Simulation summary

1. Mg3Y3RhCuZn (P-6): r2SCAN unit cell dimension a 7.577 Å, cell length c 3.906 Å, volumetric mass density 4.886 g/cm3, ⟨dNN⟩ 2.806 Å
2. Ga₄Al₄Se₇S (P3m1), under biaxial strain of +3% in the (0001) plane: HSE06+D3 unit cell dimension a 3.837 Å, cell length c 32.38 Å, volumetric mass density 3.907 g/cm3, ⟨dNN⟩ 2.465 Å, minimum first-shell distance around Ga 2.406 Å, longest Ga bond length in the first coordination shell 2.496 Å
3. Y₃C₂ (R3̄m), at a pressure of 1 GPa: r2SCAN unit cell dimension a 3.617 Å, cell length c 27.92 Å, volumetric mass density 4.579 g/cm3, ⟨dNN⟩ 2.428 Å, minimum first-shell distance around C 2.379 Å, longest C bond length in the first coordination shell 2.626 Å
4. C₂H₈N₂ (P2₁/c), at a pressure of 4 GPa: HSE06+D3 unit cell dimension a 4.656 Å, length of lattice vector b 4.785 Å, cell length c 6.659 Å, volumetric mass density 1.419 g/cm3, ⟨dNN⟩ 1.054 Å, minimum first-shell distance around C 1.090 Å [measured: C2H8N2 (P21/c): a = 5.102, b = 7.197, c = 5.535 Å (274 K, X-ray diffraction, on the paper's own axes)]
5. Nb₂WTa₅ (Imm2): r2SCAN unit cell dimension a 3.279 Å, length of lattice vector b 4.629 Å, cell length c 18.68 Å, volumetric mass density 14.93 g/cm3, ⟨dNN⟩ 2.818 Å
6. BaAgGa₃ (I4mm): r2SCAN unit cell dimension a 4.538 Å, cell length c 11.17 Å, volumetric mass density 6.560 g/cm3, ⟨dNN⟩ 2.838 Å, minimum first-shell distance around Ga 2.676 Å, longest Ga bond length in the first coordination shell 2.713 Å
7. SrEuGa₈ (C2/m): PBEsol unit cell dimension a 11.39 Å, length of lattice vector b 4.393 Å, cell length c 8.672 Å, volumetric mass density 6.596 g/cm3, ⟨dNN⟩ 2.679 Å, angle between the a and c axes of the conventional cell 112.3 degrees
8. TiRu6Si5 (Cmmm), +0.5% uniaxial strain along [010]: r2SCAN unit cell dimension a 4.136 Å, length of lattice vector b 12.53 Å, cell length c 5.863 Å, volumetric mass density 8.688 g/cm3, ⟨dNN⟩ 2.519 Å, minimum first-shell distance around Ru 2.506 Å
9. Cd₄ZnHgSe₅Te (Cm), +1.5% [001] uniaxial strain: HSE06 unit cell dimension a 16.02 Å, length of lattice vector b 4.319 Å, cell length c 10.52 Å, volumetric mass density 5.874 g/cm3, ⟨dNN⟩ 2.622 Å, minimum first-shell distance around Hg 2.665 Å
10. Ba₂Mg₆Si₂Ge (Cm): r2SCAN unit cell dimension a 16.93 Å, length of lattice vector b 9.219 Å, cell length c 8.463 Å, volumetric mass density 3.190 g/cm3, ⟨dNN⟩ 2.872 Å, angle between the a and c axes of the conventional cell 120.0 degrees
11. Cs₄BeAs₂ (R3̄m): HSE06 unit cell dimension a 6.223 Å, cell length c 27.36 Å, volumetric mass density 3.749 g/cm3, ⟨dNN⟩ 2.993 Å
12. NbRu₅CoAl₅ (I4̄m2), at a pressure of 12 GPa: r2SCAN unit cell dimension a 4.169 Å, cell length c 17.65 Å, volumetric mass density 8.575 g/cm3, ⟨dNN⟩ 2.533 Å, minimum first-shell distance around Al 2.505 Å, longest Al bond length in the first coordination shell 3.024 Å